Calculations on M'-type LuO₄Ta (+2% biaxial (100) strain at constant perpendicular cell length) with mBJ yield a calculated smallest direct gap of 5.543 eV.
Calculations on Ba₂HfSSeTe₂ in #71 with GGA-PBEsol yield a V/N of 31.5 Å³ per atom.
With GGA-PBEsol, we obtain for InO₃Si in #162 (uniaxially strained by -1% along [11̄00]) a hole effective mass mh* harmonically averaged over directions of 0.967 m0, an energy difference ΔE with respect to the unstrained lattice of 0.840 meV atom⁻¹ and an axial stress under uniaxial loading (tensile positive) of -1.843 GPa.
Calculations on GeS₂Se₂Sn in #8 with HSE06+D3(BJ) (remark: doubtful) yield an electron band mass of 0.34 m0.
With N12-SX, we obtain for a sheet of B₃GaN₂P₂ a calculated smallest direct gap of 3.195 eV.
With rev-vdW-DF2, we obtain for face-centered cubic Ti a V/N of 17.0 Å³ per atom. In experiments on Ti (P63/mmc), the volume is 17.66 Å³/atom (diffraction).
Calculations on h-BN in P63/mmc (-3.6% uniaxial strain along [1-100]) with GFN1-xTB (tight binding) yield a calculated band-gap energy of 3.47 eV. Experimentally, unstrained BN (hexagonal, P63/mmc) has a band gap of 6.4 eV (approximate).
With DFT-LDA, we obtain for MgCa in Pm-3m a bulk modulus B0 of 29 GPa.
Calculations on CeLi₂In intermetallic in #123 with GGA-PBEsol yield a θD from elastic constants of 262.1 K.
With GGA-PBEsol, we obtain for CmO₂ in #225 ((111) biaxial strain, ε = -1%) a net spin moment of 2.00 μ_B/atom.
Calculations on Mg₄MnSe₄Te in #82 with HSE yield a calculated band-gap energy of 3.04 eV.
Calculations on MgPdAu₆ intermetallic in #139 ((001) biaxial strain, ε = -2.4%) with PET-OMat-S (machine-learned potential) yield an energy difference ΔE with respect to the unstrained lattice of 6.490 meV atom⁻¹ and a mean in-plane stress σ∥ (positive = tensile) of -2.744 GPa.
With N12, we obtain for the barium gallium indium oxide BaGa₂In₂O₇ in #155 (remark: doubtful) a hole effective mass mh* harmonically averaged over directions of 6.738 m0.
Calculations on the yttrium gold phosphide Y₂Au₅P₂ in #123 with PET-OMat-S (machine-learned potential) yield a lowest zone-center optical phonon frequency (negative if imaginary) of -35.39 cm⁻¹.
With GGA-PBEsol, we obtain for Sn6Se5Te in P-3m1 a V/N of 27.0 Å³ per atom.
With r²SCAN+rVV10, we obtain for Pb₂SSe₇Sn₆ in #8 ((010) biaxial strain, ε = -2%) a hole effective mass mh* harmonically averaged over directions of 0.146 m0, an energy difference ΔE with respect to the unstrained lattice of 4.278 meV atom⁻¹ and a mean in-plane stress σ∥ (positive = tensile) of -1.277 GPa.